First-principles data

compound, space group, case, measured, theory, volume [Å³/atom]
SrCu₂O₃, Cmmm, -, -, BLYP, 14.4
Pd₄Mo, R3̄m, -, -, MACE-MPA-0 (machine-learned potential), 15.7
BBr₃, P6₃/m, at 3 GPa, BBr3 (P63/m) at ambient pressure: volume 30.65 Å³/atom (diffraction), r²SCAN+D3(BJ), 24.9
InAl₂BP₄, R3m, -, -, PBEsol, 19.4
GaBP₂, P4̄m2, at 8 GPa, -, PBEsol, 14.6
Zr₃PdAu₅Al₃, Imm2, -, -, optB88-vdW, 18.1
CsCl-type LaAg, Pm3̄m, -, volume 26.58 Å³/atom (diffraction), BEEF-vdW, 28.7
Ga₄SiGe₃P₄, Cm, -, -, PBEsol, 20.8
Mn₄ZnAl, Cmmm, -, -, r²SCAN, 11.3
BaSb2Al2O7, R32, -1.2% uniaxial strain along [11-20], -, PBEsol, 17.0
La₂BiAs, R3̄m, -, -, PBEsol, 31.7
YScSb, P4/nmm, -, -, r²SCAN, 25.6